First-principles data

K2HgSiTe4 (I-42m) | HSE06 | volume 34.1 Å³/atom
AuAs3O6 (P2/m) | r2SCAN | volume 13.4 Å³/atom
Mg3PN3 (P6_3/mmc), at 3 GPa | PBEsol+D3(BJ) | volume 12.3 Å³/atom
Y3GaO6 (Cmc2_1) | r2SCAN | volume 13.3 Å³/atom
Hg4S2SeTe (P3m1) | r2SCAN | volume 29.3 Å³/atom
cadmium hafnate (R-3) | SevenNet-0 (machine-learned potential) | volume 13.6 Å³/atom
C8H6Te2 (P2_1/c) | rVV10 | volume 13.3 Å³/atom
Sc2Te2Se (Immm) | MS-PBEl | volume 29.0 Å³/atom
CaB2Se4 (I4/m) | MS2 | volume 22.0 Å³/atom
BeCd2Te3 (Cmc2_1) | PET-OMAD-S+D3(BJ) (machine-learned potential) | volume 28.4 Å³/atom
Mg4Mo3WN8 (Imm2), -2% biaxial strain in the (001) plane | MACE-MPA-0 (machine-learned potential) | volume 9.8 Å³/atom
AuInS2 (P4_2/m) | HSE06 | volume 34.0 Å³/atom
Sr4Rh2Au2CN (I4/mmm) | HSE06 | volume 22.5 Å³/atom
cubic Laves phase ScNi2 | AM05 | volume 13.2 Å³/atom; vs measured: volume 13.72 Å³/atom (diffraction)
WMo2Se6 (P-6m2) | rev-vdW-DF2 | volume 21.2 Å³/atom
NaCuS (Cmcm) | MACE-MPA-0 (machine-learned potential) | volume 18.7 Å³/atom